Simulation summary

hexagonal YZr₂NbSnC₃ [P6₃mc]
functional: r²SCAN
V/N: 15.7 Å³ per atom

orthorhombic KSiAsTe [Pca2₁]
functional: r²SCAN
V/N: 31.4 Å³ per atom

monoclinic RuIrP₂ [P2₁/m]
functional: r²SCAN
V/N: 14.0 Å³ per atom

SrLaO [C2/m]
functional: r²SCAN+rVV10
V/N: 37.3 Å³ per atom

rhombohedral Be₂HfN₂ [R3̄m]
functional: r²SCAN
V/N: 10.4 Å³ per atom

tetragonal Na₂CdSiSe₄ [P4̄2₁m]
functional: r²SCAN
V/N: 28.3 Å³ per atom

tetragonal YPd₅Al₂ [I4/mmm]
functional: r²SCAN
V/N: 15.7 Å³ per atom

Cu3As [P63/mmc]
functional: rev-vdW-DF2
V/N: 14.0 Å³ per atom
measured: Cu3As (P-3c1): volume = 13.48 Å³/atom (diffraction)